GFN1-xTB (tight binding) run on CuAgBr2 [P-4m2] finished: V/N = 28 A^3/atom
MACE-MPA-0 (machine-learned potential) run on alpha-cristobalite silica finished: V/N = 16 A^3/atom; vs experimental value: volume 14.40 Å³/atom (338 K, diffraction)
r2SCAN run on Sn4Ge2Se3Te3 [P2/m] finished: V/N = 28 A^3/atom
PBE run on beryllium (Be) [P63/mmc] finished: V/N = 8 A^3/atom; vs experimental value: volume 8.11 Å³/atom (diffraction)
SevenNet-0 (machine-learned potential) run on YGa3Te4 [I422] finished: V/N = 28 A^3/atom
EAM (force field) run on CoAg2 [P-3m1] (remark: not the ground state) finished: V/N = 15 A^3/atom
SevenNet-0 (machine-learned potential) run on LaAg3 [R-3m], at a pressure of 12 GPa finished: V/N = 20 A^3/atom
PBEsol run on rock-salt vanadium carbide finished: V/N = 9 A^3/atom; vs experimental value: volume 9.14 Å³/atom (diffraction)
SevenNet-l3i5 (machine-learned potential) run on SnZn3O4 [C2/m] finished: V/N = 12 A^3/atom
PBE run on ordered Hf0.75Ti0.25O2 [P-4m2] finished: V/N = 11 A^3/atom
PBE run on TaNbSe5 [Imma] finished: V/N = 29 A^3/atom
PBE run on Ag6ZnSi [Pmm2], under biaxial strain of +2.25% in the (001) plane finished: V/N = 18 A^3/atom
MACE-MPA-0 (machine-learned potential) run on cubic cesium lead bromide [Pm-3m], -1.6% strain applied along the [111] axis finished: V/N = 43 A^3/atom; vs experimental value: unstrained CsPbBr3 (Pm-3m): volume 40.45 Å³/atom (diffraction)
PET-MAD-S 1.6 (machine-learned potential) run on Pb3SiC2 [P3m1], at a pressure of 3 GPa finished: V/N = 20 A^3/atom
PW91 run on Mn6IrPd [P-6m2] (remark: doubtful) finished: V/N = 12 A^3/atom
r2SCAN run on Mn3Co3Sn2 [Amm2], under biaxial strain of -3% in the (001) plane (remark: doubtful) finished: V/N = 14 A^3/atom